DFT results

According to PBE, ScGaAlN₃ in No. 107 ((001) in-plane biaxial strain of -2%) has a theoretical bandgap of 0.8 eV. At the r²SCAN+D3(BJ)-ATM+SOC level, sphalerite ZnSe shows a mean atomic volume of 22 Å^3/atom. As measured, it has a volume of 22.76 Å³/atom (diffraction). According to PBE+D3(BJ), Sn4S3Se2Te3 in Pm has a shortest bond length from Te to its first coordination sphere of 2.896 Å and a longest Te bond length in the first coordination shell of 2.944 Å. At the PBEsol level, Sr₂ZrRuO₆ in No. 87 ((001) in-plane biaxial strain of -2%) shows a mean atomic volume of 12 Å^3/atom. According to LDA, WVN₂ in No. 194 has a theoretical bandgap of 0.0 eV. At the PET-OMat-S (machine-learned potential) level, TaCuAl₂ in No. 139 (remark: without LO-TO splitting) shows a highest optical phonon frequency at Γ of 311 cm-1. According to PBEsol, WRe₃ in No. 123 has a D_calc of 20.67 g/cm3, an avg. NN distance rNN of 2.686 Å, a unit-cell edge length a of 4.405 Å, a lattice constant c of 3.074 Å and a mean distance d_avg of the 8 nearest atoms from the Re site of 2.686 Å. According to PBE0@PBE, CdHgW2O8 in P2 has a theoretical bandgap of 4.7 eV. At the PBEsol level, a free-standing 2D crystal of NbWTe₄ (uniaxially strained by +3% along a shortest lattice vector, transverse dimensions unchanged) (remark: doubtful: the average over energy may be far from the value at the Fermi level itself, and can even change the other way) shows a D(E) averaged from about 0.2 eV below to about 0.2 eV above EF of 0.676 states/eV per atom. According to PBEsol, CsCl-type MgPd in Pm-3m (+3% uniaxial strain along [001]) has a theoretical bandgap of 0.0 eV. At the PBEsol level, a free-standing 2D crystal of CoCrCl₆ (uniaxially strained by +2% along a shortest lattice vector) shows a magnetic moment of 0.4 μ_B/atom. According to PBEsol, PbTi₂SiO₈ in No. 156 has a D_calc of 2.624 g/cm3, an avg. NN distance rNN of 1.740 Å, a unit-cell edge length a of 5.885 Å, a lattice constant c of 9.683 Å and a mean distance d_avg of the 4 nearest atoms from the Ti site of 1.802 Å. According to MACE-MPA-0 (machine-learned potential), TaTiC₂ in No. 123 (at 5 GPa) has a mean atomic volume of 11 Å^3/atom. At the vdW-DF-cx level, HgSn2ZnS4 in P4/nmm shows a theoretical bandgap of 0.0 eV. At the HSE06@PBE level, C in No. 227 shows a theoretical smallest direct gap of 6.950 eV. As measured, it has a smallest direct gap of 7.12 eV (diamond, single crystal, 133 K, reflectance). At the PBE level, Cs₆Cr₂O₅ in No. 8 (under uniaxial strain of +1% in the [100] direction, other dimensions fixed) shows an avg. NN distance rNN of 2.398 Å, a shortest bond length from Cr to its first coordination sphere of 1.786 Å and a longest Cr bond length in the first coordination shell of 1.858 Å.